Calculated properties

r²SCAN+D3(BJ)-ATM run on Li2Ti6O13 [C2/m] finished: calculated widest gap near the Fermi level = 3.430 eV, calculated gap between filled and empty levels = 3.430 eV; vs lab value: band gap = 3.52 eV (powder)
vdW-DF3-opt2 run on rhombohedral InAu2Sb [R-3m] finished: calculated band gap = 0.00 eV
PBEsol run on cubic Cu3AsS4 [P-43m], indium dopant on an arsenic site (In_As), 1 in 4 finished: density of states within about 0.4 eV of the Fermi level = 0.431 states/eV per atom
HSE06 run on tetragonal HfZr3TiN5 [I4mm], fluorine dopant on a nitrogen site (F_N) (next to 4 Hf and 2 Zr), 1 in 25 finished: density of states within about 0.4 eV of the Fermi level = 0.298 states/eV per atom
r2SCAN run on monoclinic ordered Cd0.4Zn0.6S(010) surface [Cm], 5.8 Å film finished: electron affinity = 3.64 eV
HSE06 run on monoclinic Ga6P5Sb(010) surface [Cm], 5.9 Å film finished: calculated band gap = 0.44 eV
PBEsol run on orthorhombic Cu5Ge(100) surface [Cmmm], 3.6 Å film finished: surface energy = 1.58 J/m²
SOGGA run on monoclinic Tl8Al [C2/m] finished: calculated band gap = 0.00 eV